distorted inverse spinel LiCuVO4, structure relaxed with r2SCAN+D3
functional: HSE06
remark: on the structure from r²SCAN+D3
high-frequency dielectric constant: 4.28

GdFeO3-type BaZrS3, geometry from r2SCAN plus rVV10 nonlocal correlation
functional: r2SCAN with spin-orbit coupling
theoretical Eg^dir: 1.30 eV
measured: band gap = 1.7 eV (distorted perovskite, powder, photoluminescence and diffuse reflectance)

antifluorite Na2Se
functional: rVV10
cell length a: 6.816 Å
measured: a = 6.81 Å (fluorite, X-ray diffraction)

CsYHgSe3 in Cmcm
functional: BEEF-vdW
formation enthalpy: -1.22 eV per atom

Heusler Pd2HfAl
functional: RPBE
longitudinal elastic wave velocity: 4.08 km/s
transverse sound velocity: 1.35 km/s
ΘD: 178 K
measured: Debye temperature = 177 K (cubic Heusler, calorimetric, heat capacity)

γ-Ni2SiO4
functional: B3LYP
remark: in its own antiferromagnetic order
magnetic moment: 0.00 Bohr magnetons per atom

α-AgGaO2
functional: RPBE
cell length a: 3.070 Å
c lattice constant: 18.973 Å
measured: a = 2.989, c = 18.523 Å (3-layer polytype, powder XRD)

rock-salt TiN
functional: PBE0
remark: the same as its TO mode, since it is a metal in this method
longitudinal optical phonon frequency at the Γ point: 549 cm⁻¹

K2Si2O5 in Cc
functional: MS2
volume: 15.3 Å3/atom
measured: volume = 15.15 Å³/atom (150 K, diffraction)

BaLa2In2Se7 in Pbam
functional: PBE
cell length a: 12.274 Å
cell parameter along the b axis: 13.087 Å
c lattice constant: 4.238 Å

RbY(TeO3)2 in Pnma, on the r2SCAN structure
functional: G0W0 from HSE06
theoretical Eg^dir: 5.68 eV

Tl2CeP2S7 in P21/c
functional: revPBE
remark: it relaxed far from the starting structure
magnetic moment: 0.08 Bohr magnetons per atom